ZrGeSi2 in Cmcm | r2SCAN | atomic volume: 18.5 Å3/atom
KPd2TlAl in I4/mmm, no. 139 | r2SCAN+rVV10 | atomic volume: 22.4 Å3/atom
AlAsO4 in R32, no. 155 | r2SCAN+rVV10 | atomic volume: 17.1 Å3/atom [measured: AlAsO4 (P3121): volume = 13.66 Å³/atom (diffraction)]
RhPt2Zn in P2/m, no. 10 | r2SCAN | atomic volume: 14.4 Å3/atom